First-principles data

Compound & Symmetry & System & Functional & Remark & Computed E$_{g}$ [eV] & measured \\
\hline
CaRu2GeAs & I4mm & (100) surface, 4.2 Å film & r²SCAN+rVV10 & - & 0.00 & - \\
ScTeSe4 & C2/m & sheet, 3 layers & HSE06+D3(BJ) & - & 0.00 & - \\
trigonal Ag$_{5}$Cu & P$\bar{3}$m1, no. 164 & - & DFT-PBEsol & - & 0.00 & - \\
tetragonal Sc$_{2}$ZrPd$_{3}$(110) & P4/mmm, no. 123 & 9.1 Å thick layer & hybrid DFT (HSE06) & - & 0.00 & - \\
monoclinic Mg$_{2}$VI$_{6}$ & C2/m, no. 12 & - & r²SCAN+rVV10 & - & 2.22 & - \\
monoclinic TiSn$_{3}$S$_{8}$ & P2/m, no. 10 & nanosheet, number of layers: 1 & HSE06+D3 & - & 1.38 & - \\
rhombohedral Sn$_{4}$CdHg$_{3}$Se$_{8}$ & R3m, no. 160 & - & HSE06+D3 & - & 0.92 & - \\
monoclinic ordered Sn$_{0.5}$Ge$_{0.5}$Se$_{2}$ & P2$_{1}$/m, no. 11 & - & HSE03 & - & 0.64 & - \\
trigonal PbMn$_{2}$Cl$_{6}$(11$\bar{2}$0) & P$\bar{3}$1m, no. 162 & 12.9 Å thick layer & DFT-PBEsol & - & 1.52 & - \\
Dy1 Pd2 Sn1 & Fm-3m, #225 & - & hybrid DFT (HSE06) & - & 0.00 & - \\
tetragonal YPdAs$_{2}$(100) & P4/nmm, no. 129 & 12.0 Å thick layer & hybrid DFT (HSE06) & - & 0.00 & - \\
orthorhombic Ni$_{2}$Pt$_{2}$Al$_{5}$Si$_{3}$ & Fmm2, no. 42 & - & DFT (r2SCAN) & - & 0.00 & - \\
InGaN2 & Pmc21 & (100) surface, 8.3 Å film & DFT (r2SCAN) & - & 0.92 & In0.5Ga0.5N (alloy, wurtzite, P63mc): band gap 1.75 eV (film, 295 K, optical absorption) \\
hexagonal AuCuGa$_{2}$O$_{4}$(11$\bar{2}$0) & P$\bar{6}$m2, no. 187 & 6.0 Å thick layer & DFT-PBEsol & - & 0.28 & - \\
tetragonal Pt$_{4}$Pd$_{4}$Bi & I4/mmm, no. 139 & - & BEEF-vdW & - & 0.00 & - \\
cubic NaBa$_{2}$RuO$_{6}$ & Fm$\bar{3}$m, no. 225 & - & hybrid DFT (HSE06) & doubtful: the run may have ended in a false, metastable or unconverged electronic or spin state & 0.00 & - \\
rhombohedral InAu$_{2}$Sb(11$\bar{2}$0) & R$\bar{3}$m, no. 166 & 8.3 Å thick layer & DFT-PBEsol & - & 0.00 & - \\
Pd$_{2}$Te & - & (001)-cut slab, thickness ~12 Å, Pt replacing the outermost Pd atoms & hybrid DFT (HSE06) & - & 0.00 & - \\
monoclinic Y$_{3}$Co$_{2}$Sn$_{3}$ & C2/m, no. 12 & - & HSE12s & - & 0.00 & - \\
orthorhombic Mg$_{3}$MoN$_{3}$(001) & Cmcm, no. 63 & 11.1 Å thick layer & v2-sregTM & - & 0.00 & - \\
tetragonal TaNi$_{2}$Ge$_{3}$ & P4/mmm, no. 123 & - & HSEsol & - & 0.00 & - \\
cubic cobalt & Fm$\bar{3}$m, no. 225 & - & DFT (LDA) & - & 0.00 & band gap 0 eV (A1, metallic, no gap) \\
rhombohedral Sn$_{3}$TeSe$_{8}$ & R$\bar{3}$m, no. 166 & nanosheet, number of layers: 1 & PBEsol+D3 & - & 0.51 & - \\
tetragonal Ti$_{4}$CoGe$_{3}$(101) & I4/mcm, no. 140 & 6.6 Å thick layer & HISS & - & 0.00 & - \\